PBEsol run on PtScY (#129) (remark: doubtful: the cell is unstable against strain in DFT) finished: elastic stiffness constant C11 = 92.36 GPa, elastic stiffness constant C12 = 84.58 GPa, elastic stiffness constant C13 = 77.30 GPa, elastic stiffness constant C33 = 144.1 GPa, elastic stiffness constant C44 = -21.14 GPa
PBEsol run on Pd₃MoTi₂Ge₃ (#38) finished: bulk modulus B_0 = 183 GPa
r²SCAN run on NiPd₂V (#123), at the lattice parameters of VPd₂Au finished: mean nearest-neighbour (NN) spacing = 2.762 Å, average distance from the Ni site to its 12 nearest neighbors = 2.777 Å
r²SCAN run on ScInO (R-3m) finished: lattice parameter a = 3.466 Å, c-axis length = 30.43 Å, theoretical density = 5.531 g/cm^3, mean nearest-neighbour (NN) spacing = 2.395 Å
rSCAN run on AlMn (#221) finished: net spin moment = 1.7 μB per atom
PBEsol run on CdHg3STe3 (Amm2), +0.8% biaxial strain in the (001) plane (remark: without LO-TO splitting) finished: highest phonon wavenumber at q = 0 (without LO–TO splitting) = 219 1/cm
WC run on LaAu2Zn2 (I4/mmm), +0.5% uniaxial strain along [001] finished: density of states N(E) averaged over approximately E_F ± 0.2 eV = 0.574 states/eV per atom, E(ε) − E(0) = -0.047 meV per atom, σ (uniaxial, tension positive) = 0.175 GPa
r2SCAN+rVV10 run on FeVF₆ (#148) finished: enthalpy of formation = -3.0 eV/atom
vdW-DF3-opt2 run on Ni₄Ti₂ZrHfGe₄ (#6) finished: V/N = 16 Å3/atom
PBEsol run on Cr2InB2 (Cmmm) finished: density of states N(E) averaged over approximately E_F ± 0.4 eV = 0.724 states/eV per atom, isotropic shear modulus μ (Hill approximation) = 97.18 GPa, modulus of elasticity (Hill average) = 250.3 GPa, Γ-point frequency of the computational cell's topmost phonon branch = 906.1 1/cm, Voigt-Reuss-Hill Poisson ratio ν_VRH = 0.288, longitudinal wave velocity of the polycrystalline aggregate = 6.573 km s⁻¹
LDA run on AuAgPt₂Zr₈ (#139), -2.4% biaxial strain parallel to (100), zero out-of-plane strain finished: density of states N(E) averaged over approximately E_F ± 0.4 eV = 0.642 states/eV per atom
r²SCAN run on SnHgCu₂Se₂Te₂ (#42) (remark: without LO-TO splitting) finished: highest phonon wavenumber at q = 0 (without LO–TO splitting) = 208 1/cm
MACE-MPA-0 (machine-learned potential) run on CaNi2Cd (R-3m) (remark: without LO-TO splitting) finished: highest phonon wavenumber at q = 0 (without LO–TO splitting) = 215 1/cm
GAM run on W₂InCsO₈ (#164), (101̄0)-plane biaxial strain: -3% finished: direction-averaged optical dielectric constant = 2.820, polarization-averaged long-wavelength refractive index = 1.679
PBEsol run on NbZnF₆ (#149), (0001)-plane biaxial strain: +0.8% finished: V/N = 13 Å3/atom
HSE06 run on MnFe2S4 (C2/m) (remark: doubtful: it includes the strain energy of another functional's geometry) finished: enthalpy of formation = -0.2 eV/atom
r2SCAN+rVV10 run on Zn₂BeCdO₄ (#121) finished: electron effective mass = 0.25 m_0
r2SCAN+rVV10 run on Ru₂CaP₂ (#139) finished: calculated bandgap energy = 0.0 eV
HSE06 run on Al₂PAs (#11) finished: calculated bandgap energy = 1.0 eV
HSEsol run on Hf₂Si (#140), (001)-plane biaxial strain: +2.4% (remark: without LO-TO splitting) finished: highest phonon wavenumber at q = 0 (without LO–TO splitting) = 357 1/cm
PBEsol run on InLu₃N (#221), at the lattice parameters of Sc₃InN finished: density of states N(E) averaged over approximately E_F ± 0.2 eV = 0.296 states/eV per atom, free-carrier plasma energy averaged over all directions = 3.752 eV, directionally averaged resistivity–mean free path product = 19.35 10⁻¹⁶ Ω m²
r²SCAN run on Zn₃Ni₂CoZr₃ (#189) finished: enthalpy of formation = -0.4 eV/atom
r²SCAN run on Al₃AuRh₂Zr₃ (#189) finished: enthalpy of formation = -0.8 eV/atom
r²SCAN run on Bi₂K₅Cs (#156) finished: softest optical mode frequency at q = 0 (negative if unstable) = 25.90 1/cm
PBEsol run on wurtzite CdO finished: softest optical mode frequency at q = 0 (negative if unstable) = 54.73 1/cm
HISS run on VHf₂S₃Se₃ (#156) finished: calculated bandgap energy = 0.2 eV
r2SCAN+rVV10 run on ZrScO (#129) finished: V/N = 15 Å3/atom
LDA run on SnGe (#166) finished: density of states N(E) averaged over approximately E_F ± 0.2 eV = 0.180 states/eV per atom, ⟨v_F⟩ = 5.163 10⁵ m/s
vdW-DF3-opt1 run on SnO₂ (#12) finished: calculated lowest direct bandgap = 1.492 eV; vs experimental value: SnO2 (P42/mnm): band gap = 3.6 eV (300 K, optical)
rev-vdW-DF2 run on InPt₂Sr₂Si (#99) finished: density of states N(E) averaged over approximately E_F ± 0.2 eV = 0.662 states/eV per atom
BLYP run on RhNaKRbH₆ (#156) finished: static dielectric constant κ = 6
r²SCAN run on Sr₂Ba₂AsSe₂I (#10) finished: electron effective mass = 0.42 m_0